Computed values

Within PBE, SrCd₂As₂ (#164) is found to have a volumetric mass density of 5.781 g/cm³, an average nearest-neighbor distance ⟨d_NN⟩ of 2.848 Å, a lattice constant a of 4.523 Å, a lattice parameter c of 7.495 Å and an average Sr-site bond length (6 nearest neighbors) of 3.212 Å. In experiments on it, a = 4.46, c = 7.42 Å.
Ga₄AlP₅ (#8) (biaxially strained by -1% in the (001) plane) was studied in WC, where its computed E_gap equals 1.45 eV.
GeSn₅N₈ (#6) was studied in PBE, where its cell volume per atom equals 16.3 Å³/atom.
NbGeCSi (#156) was studied in PET-OMAD-S (machine-learned potential), where its ΔE_f equals 0.14 eV/atom.
Within PBE, Na₄TeO₅ (#2) (ε_biax = -3.6% in the (100) plane, all other strains zero) is found to have a CBM effective mass of 0.45 m0.
SiGa (#221) was studied in LDA+SOC, where its computed E_gap equals 0.00 eV.
CuAu-ordered GaAlAs2 (P-4m2) was studied in PBE+D3(BJ) (remark: without LO-TO splitting), where its ω_max(Γ) equals 371 cm-1.
Within PBEsol, Ir₂Cu (#225) (at p = 20 GPa) is found to have a DOS near E_F (about ±0.2 eV) of 1.329 states/eV per atom and a mean Fermi speed of 3.804 10⁵ m/s.
Au₅Pd₃Sn₈ (#164) (biaxially strained by -0.75% in the (0001) plane) was studied in r2SCAN, where its cell volume per atom equals 21.6 Å³/atom.
MgCdZnO₃ (#156) (biaxially strained by -0.5% in the (0001) plane) was studied in r2SCAN, where its softest optical mode frequency at q = 0 (negative if unstable) equals 28.31 cm-1.
An isolated sheet of LaCl₃ (lanthanum chloride) was studied in PBEsol, where its E_vac − E_CBM equals 3.45 eV.
Within PBEsol, MgYGaSnN₄ (#6) is found to have a CBM effective mass of 0.17 m0.
Within r2SCAN, corundum-type Mg4Ta2O9 (P-3c1) (-1.5% biaxial strain in the (11-20) plane) is found to have a computed E_g (direct) of 4.682 eV.
Within LDA, In₂GaSb₃ (#156) is found to have a ΔE_f of -0.11 eV/atom.
Within PBE, Mn2PAs (Pmn21) (-1.5% biaxial strain in the (001) plane) is found to have an electron spin polarization in an energy window around E_F of -51.09 % and a largest atomic spin magnetic moment of 1.610 Bohr magnetons.
Pt₄Co₂Ge₃ (#38) (biaxially strained by +1% in the (001) plane) was studied in PBE, where its DOS near E_F (about ±0.2 eV) equals 0.653 states/eV per atom, its electron spin polarization in an energy window around E_F equals -43.28 %, its largest atomic spin magnetic moment equals 0.820 Bohr magnetons, its strain energy equals 1.204 meV atom⁻¹ and its avg. in-plane stress (+ = tension) equals 1.383 GPa.
Within PBEsol, AuAg₂CuIn₁₂ (#25) is found to have a cell volume per atom of 23.8 Å³/atom.
Pd₄Pt₂Si₃ (#38) was studied in PET-OMat-S (machine-learned potential), where its softest optical mode frequency at q = 0 (negative if unstable) equals 48.32 cm-1.
Within rev-vdW-DF2, WMo3Se8 (P-6m2) is found to have a cell volume per atom of 20.6 Å³/atom.
Within AM05, TaNbO₄ (#65) (at p = 4 GPa) is found to have a cell volume per atom of 11.5 Å³/atom.
Within HSE06@PBE, Ta2O5 (Pmm2) is found to have a computed E_gap of 3.80 eV. As measured, Ta2O5 (phase not stated) has a band gap of 4.2 eV (300 K).
Cd₅ZnTe₆ (#156) (biaxially strained by +1.5% in the (112̄0) plane) was studied in LDA, where its perpendicular strain ε_⊥ along the (112̄0) normal equals -1.441 %.
V₄CN₃ (#156) (-1.5% strain applied along the [112̄0] axis) was studied in r2SCAN, where its cell volume per atom equals 10.8 Å³/atom.
Within HSE06@PBE, Mg₅ZnS₆ (#12) (+1% strain applied along the [100] axis) is found to have a computed E_g (direct) of 3.170 eV.